Simulation summary

Al3GaO12Zn6 [Cm], uniaxial strain ε = -2% along [001] / DFT-PBE / lattice parameter a: 28.13 Å / b-axis length: 3.203 Å / lattice constant c: 5.371 Å / calculated density: 5.057 g cm⁻³ / average nearest-neighbor distance: 1.941 Å / smallest first-neighbour distance of aluminum: 1.773 Å
PdSi [Pm-3m] / PET-OMAD-S (machine-learned potential) / Hill-averaged shear modulus GH: 17.68 GPa / VRH Young's modulus: 51.21 GPa / relative energy vs. the P213 polymorph: 136.7 meV per atom / Voigt-Reuss-Hill Poisson ratio ν_VRH: 0.448 / longitudinal acoustic velocity (polycrystalline average): 4.834 km/s / S-wave velocity of the polycrystalline material: 1.482 km/s
B2 AlSc, -1.5% (001) biaxial strain / DFT-PBEsol (remark: without LO-TO splitting) / top zone-centre optical mode: 294 1/cm
O4ScTa [C2/c] / DFT-PBE / computed electronic band gap: 3.74 eV
N7Nb6Zr [R-3m] / DFT-PBEsol / formation energy per atom: -1.32 eV/atom
B3 MgO / SevenNet-0 (machine-learned potential) / volume: 12.3 Å³/atom; vs measured: MgO (Fm-3m): volume 9.34 Å³/atom (296 K, diffraction)
CdHg3Br8 [P-42m], +2% biaxial strain in the (001) plane / PBE+D3(BJ) / lattice parameter a: 6.030 Å / lattice constant c: 11.02 Å / calculated density: 5.610 g cm⁻³ / average nearest-neighbor distance: 2.657 Å / smallest first-neighbour distance of bromine: 2.638 Å / longest Br bond length in the first coordination shell: 2.674 Å
BiSb3Se6, sheet / DFT-PBEsol / EA: 4.98 eV
Bi2PbSnO6 [Pmm2] / SCAN / formation energy per atom: -1.23 eV/atom
GeMgO2 [Cmc21] / rev-vdW-DF2 / lattice parameter a: 4.291 Å / b-axis length: 4.511 Å / lattice constant c: 9.954 Å / calculated density: 4.444 g cm⁻³ / average nearest-neighbor distance: 1.943 Å / smallest first-neighbour distance of germanium: 1.906 Å
C4HfY [Pmmm] / revPBE / computed electronic band gap: 0.00 eV
Se4VW, 2D form / HSE03 / computed electronic band gap: 0.00 eV
Ru3NiCuAl3 [Amm2], -0.5% biaxial strain in the (001) plane / DFT-PBEsol / electronic density of states near the Fermi level (within about 0.2 eV): 0.936 states/eV per atom / strain energy per atom: 0.755 meV per atom / average of the two in-plane principal stresses (tension taken as positive): -1.969 GPa
orthorhombic Se2Si, -1.5% (001) biaxial strain / PBEsol+D3 (remark: doubtful: it relaxed to a cell whose proportions differ from the given one's by over 8%; without LO-TO splitting) / top zone-centre optical mode: 505 1/cm; vs measured: unstrained Se2Si (bulk chain structure of edge-sharing tetrahedra, Ibam): highest zone-centre phonon 515 cm⁻¹ (Raman)
AgAl3Ni2 [P2/m] / DFT-r2SCAN / average nearest-neighbor distance at the 12-coordinate Ni site: 2.663 Å
As2BeTeY2 [P-6m2] / DFT-PBE / volume: 29.8 Å³/atom